With PBE, we obtain for the (100) surface of Pt2GeSi (Pmn21) (7.3 Å film) a workfunction of 4.76 eV.
Calculations on the (010) surface plane of Ta3CN2 (Amm2) (4.5 Å film) with r2SCAN yield an electronic density of states near the Fermi level (within about 0.2 eV) of 0.961 states/eV per atom.
With PBEsol, we obtain for the (001) surface of Ba2BiSb2 (Immm) (5.0 Å film) an electronic density of states near the Fermi level (within about 0.2 eV) of 0.731 states/eV per atom.
Calculations on the Sb_{Sn} defect in alpha-SnO (P4/nmm) (under +0.5% of biaxial strain in the (001) plane, 12.5% Sb) with PBE+D3(BJ) yield an electronic density of states near the Fermi level (within about 0.4 eV) of 0.118 states/eV per atom.
Calculations on the (100) surface of tetragonal LaOCl (P4/nmm) (10.3 Å film) with r2SCAN yield a surface energy σ of 0.78 J/m^2.
With r2SCAN+rVV10, we obtain for Nb2TaN3 (P-62m) an electronic density of states near the Fermi level (within about 0.4 eV) of 0.172 states/eV per atom.
With SevenNet-l3i5 (machine-learned potential), we obtain for the (001) surface of B20 CoSi (P213) (4.4 Å film) a surface energy σ of 1.64 J/m^2.
Calculations on Sn3Ge6Se2S4Te3 (Cm) with LDA (remark: doubtful: it includes the strain energy of another functional's geometry) yield an energy of mixing ΔE_mix (reference states: SnGe2Se2Te and SnGe2S2Te, both in space group P3m1) of 3.908 meV/atom.
Calculations on the S_{N} defect (next to 1 Hf, 1 Nb and 4 Zr) in NbZr3Hf2N6 (P2/m) (1 in 12) with RPBE yield an electronic density of states near the Fermi level (within about 0.4 eV) of 0.326 states/eV per atom.
With PBEsol+D3(BJ), we obtain for a 2D slab of orthorhombic As (1 layer) a calculated bandgap of 0.26 eV. As measured, bulk As (Cmce) has a band gap of 0.29 eV (quoted from a scanning tunnelling study).
Calculations on SnTi2O6 (C222) with r2SCAN yield a m_e* of 1.44 m_0.
Calculations on the (110) surface plane of cubic CdF2 (11.2 Å film) with PBE yield an E_vac − E_CBM of 4.40 eV. When CdF2 (fluorite, Fm-3m) is measured, the electron affinity is 4 eV (single crystal, photoemission yield).
Calculations on the S_{N} defect in GaW3N (Pm-3m) (25% S) with PBEsol yield an electronic density of states near the Fermi level (within about 0.4 eV) of 0.425 states/eV per atom.
Calculations on the (100) surface plane of ordered PdGe0.5Si0.5 (Pmn2_1) (3.4 Å film) with PBE (remark: doubtful: it includes the strain energy of another functional's geometry) yield a surface energy σ of 1.22 J/m^2.
With PBEsol, we obtain for the (110) surface of CsCl-type LiAg (Pm-3m) (13.2 Å film) a mean nearest-neighbour (NN) spacing of 2.671 Å, an extent of the slab's atomic coordinates along the surface normal of 11.49 Å and a smallest interatomic separation of 2.608 Å.
Calculations on the (001) surface plane of orthorhombic Co2Si (10.5 Å film) with PBEsol yield a mean nearest-neighbour (NN) spacing of 2.282 Å, an extent of the slab's atomic coordinates along the surface normal of 9.290 Å and a smallest interatomic separation of 2.215 Å.